Simulation summary

[DD-r2SCANH] Al2 C1 S1 in #164: theoretical band gap = 3.97 eV
[r2SCAN+rVV10] La6 N5 in #166: magnetic moment per atom = 0.00 μ_B/atom
[r2SCAN+U] ilmenite-type CuVO3 in #148: ρ = 5.35 g/cm^3, energy above the convex hull of competing phases = 13 meV per atom
[r2SCAN+rVV10] potassium aurate(III) in #47, (010) surface: ionization potential (IP) = 3.01 eV
[r2SCAN meta-GGA] BaPt2Sn2 in P4/nmm: atomic volume = 24.3 Å³/atom
[r2SCAN+U, with HSE06's ε∞] Al3 Cr3 Li4 O16 Sb2 in #8: highest phonon frequency at Γ with the non-analytical term correction = 831 cm^-1
[r2SCAN+rVV10] Bi2 Ca1 O4 in #12: κL along the highest-κ direction at 300 K (r2SCAN, BTE) = 6.38 W/(m K)
[r2SCAN, for the best-conducting or the mean polarisation] Co1 Ga1 Hf4 in #216 (remark: above a zero of ε1 at 1.02 eV that is too damped to count): lowest plasmon energy for the electric field along the most conductive direction or averaged over directions = 17.29 eV
[Boltzmann equation in the hybrid HSE06] In1 N1 Sc2 in #194 (remark: without scattering by electrons; metallic, and in good metals electrons carry most of the heat; the lattice part leaves out scattering by electrons, so may be too high): κe at 300 K (Wiedemann–Franz, r2SCAN) = 34.00 W/(m K), anisotropy factor κ_lat(max)/κ_lat(min) at T = 300 K from the BTE with the HSE06 hybrid functional = 1.51, smallest eigenvalue of κ_lat (HSE06, phonon BTE, T = 300 K) = 7.98 W/(m K), HSE06-BTE ⟨κl⟩ at 300 K = 10.66 W/(m K)
[r2SCAN meta-GGA] Ba5Bi2O2 in Ima2: magnetic moment per atom = 0.00 μ_B/atom
[r2SCAN meta-GGA] Ba1 Ca1 Sn2 in #63: magnetic moment per atom = 0.00 μ_B/atom
[r2SCAN+rVV10] FeTa3S6 in P6322: maximum local moment m_max = 3.19 μ_B, saturation magnetisation μ_0M_s = 0.00 T, magnitude of the spin polarization at the Fermi level = 0.00 %, energy of the lowest non-ferromagnetic order relative to the ferromagnetic state = -148 meV per magnetic atom
[r2SCAN+U] Ba2 Cu3 Gd1 O6 in #123: atomic volume = 14.8 Å³/atom
[r2SCAN meta-GGA] Sc8N5 in R-3m: ρ = 3.77 g/cm^3, energy above the convex hull of competing phases = 28 meV per atom, cohesion energy = 5.99 eV atom⁻¹, Fermi-level density of states = 0.48 per eV per atom
[r2SCAN+rVV10] cubic Laves phase TaCr2: ΔEf = 0.04 eV atom⁻¹; vs experiment: formation enthalpy = -26.99 kJ/mol (298 K, heat capacity combined with earlier thermochemical measurements)
[strained cells' stresses (r2SCAN+rVV10)] Mg4 Se5 Zn1 in #82, temperature: 600, bands: hse06, carriers: electrons, doping: 19: AMSET input longitudinal modulus = 79 GPa
[r2SCAN+rVV10] Au1 Pb3 in #121, (001) surface: surface energy σ = 0.54 J m-2
[r2SCAN meta-GGA] Ba1 Lu2 O4 in #62: static dielectric constant κ = 17.8
[r2SCAN meta-GGA] δ-Ni3Sb, (001) surface, spin-paired calculation: surface energy σ = 1.13 J m-2
[r2SCAN meta-GGA] CaCu5-type lanthanum pentanickel, (30-31) surface: WF = 3.73 eV; vs experiment: LaNi5 (phase not stated): work function = 3.47 eV (1200 to 1450 K, thermionic, at maximum emission current, thermionic emission)
[r2SCAN meta-GGA] As3 Ba1 in #12: bulk modulus K = 39 GPa
[r2SCAN meta-GGA] Ag2 Bi1 Y5 in #140, (102) surface: WF = 3.18 eV
[r2SCAN+U with independent particles and r2SCAN+U's gap, where absorption reaches 1 per μm] cupric chromite in #141 (remark: by direct transitions alone, 0.17 eV above the indirect gap): photon energy at which the absorption coefficient reaches 1 μm⁻¹ = 0.68 eV
[r2SCAN meta-GGA] Bi2 Fe1 S4 in #62: ρ = 6.24 g/cm^3, energy above the convex hull of competing phases = 67 meV per atom, cohesion energy = 3.40 eV atom⁻¹
[r2SCAN meta-GGA] S1 Sc3 in #63: atomic volume = 20.0 Å³/atom
[r2SCAN meta-GGA] Ca3 Ga1 N3 in #176: κL along the highest-κ direction at 300 K (r2SCAN, BTE) = 8.84 W/(m K), lattice thermal conductivity enhancement on isotopic purification at 300 K (r2SCAN) = 1.2 %
[r2SCAN+rVV10] silver aluminum ditelluride in #122: lattice thermal conductivity along the a axis at 300 K from the Boltzmann transport equation with r2SCAN = 1.58 W/(m K), BTE-calculated b-direction phonon thermal conductivity κph at 300 K in r2SCAN = 1.58 W/(m K), lattice thermal conductivity κL in the c direction at 300 K from the phonon BTE with the r2SCAN functional = 1.43 W/(m K), thermal-conductivity-weighted median phonon mean free path at 300 K from r2SCAN BTE calculations = 48.0 nm, direction-averaged phonon thermal conductivity of the isotopically pure crystal at 300 K from the Boltzmann transport equation with r2SCAN = 1.53 W/(m K), four-phonon scattering fraction for heat-carrying modes at 300 K from the Boltzmann transport equation with r2SCAN = 26.0 %
[r2SCAN meta-GGA] As1 C2 Ti3 in #194, (10-12) surface: WF = 3.51 eV
[HSE06 hybrid DFT] Bi3 O6 Sc1 in #206: theoretical band gap = 3.26 eV
[HSE06 with spin-orbit coupling] orthorhombic germanium(II) sulfide: theoretical band gap = 1.71 eV; vs experiment: band gap = 1.8 eV (orthorhombic)
[Boltzmann equation in r2SCAN, with Al's mass set to 69.7] Al1 Ge1 O3 in #162, temperature: 300, grain: 20, mass of: Al, mass: 69.7: wave-like tunneling fraction of the lattice thermal conductivity at 300 K from the Boltzmann transport equation in r2SCAN with the mass of one element altered = 1.24 %, 4-phonon to total scattering rate ratio τ_4ph⁻¹/τ_tot⁻¹ for heat-carrying modes with one element's mass rescaled (phonon BTE, r2SCAN, 300 K) = 2.2 %, phonon MFP at 50% κL accumulation at 300 K from the r2SCAN BTE with the atomic mass of one element modified = 231.9 nm, r2SCAN phonon thermal conductivity in the a direction at 300 K from Boltzmann transport theory with one element's mass artificially altered = 47.27 W/(m K), b-axis lattice thermal conductivity at 300 K (BTE, r2SCAN) with the atomic mass of one element changed = 47.27 W/(m K), r²SCAN Boltzmann transport lattice thermal conductivity κ_lat along c at 300 K with an artificial mass for one element = 26.04 W/(m K)
[r2SCAN meta-GGA] glaserite-type Rb3NaRu2O8: bulk modulus K = 30 GPa